crystal & symmetry & system & functional & remark & average volume per atom [Å3/atom] & experimental value \\
\hline
BaCaMg4Bi4 & Cmme & - & HSE06 & - & 31.0 & - \\
GeSn6C & R3m & - & PBEsol & - & 29.0 & - \\
Na$_{3}$AlF$_{6}$ (sodium aluminum fluoride) & I4/mmm & - & r2SCAN & - & 14.1 & Na3AlF6 (P21/c): volume 11.79 Å³/atom (295 K, diffraction) \\
Ag$_{2}$CuSiSe$_{4}$ & I$\bar{4}$2m & - & vdW-DF-cx & - & 23.0 & - \\
TeCl & P$\bar{1}$ & - & rev-vdW-DF2 & doubtful: it relaxed to a cell whose proportions differ from the given one's by over 8% & 29.6 & - \\
LuScH₄F₂ & #139 & - & HSE06 & - & 16.7 & - \\
Hf$_{3}$NbO$_{8}$ (hafnium niobium oxide) & Cmmm & uniaxial [001] strain of +1% & PBEsol & - & 10.6 & - \\
GaSnBi intermetallic & I4mm & (100) in-plane biaxial strain of -1% & HSE06 & - & 25.3 & - \\
FeRh2In & Pm-3m & - & r2SCAN & - & 15.0 & - \\
C$_{4}$H$_{8}$N$_{3}$O$_{4}$As & P1 & under 1 GPa pressure & PET-MAD-S 1.6+D3(BJ) (machine-learned potential) & - & 9.1 & - \\
HfWMn$_{4}$ intermetallic & F$\bar{4}$3m & - & PBEsol & - & 12.7 & - \\
Ti$_{4}$GeC$_{2}$P & P$\bar{6}$m2 & uniaxial [11$\bar{2}$0] strain of +1% & PET-MAD-S 1.6 (machine-learned potential) & - & 13.0 & - \\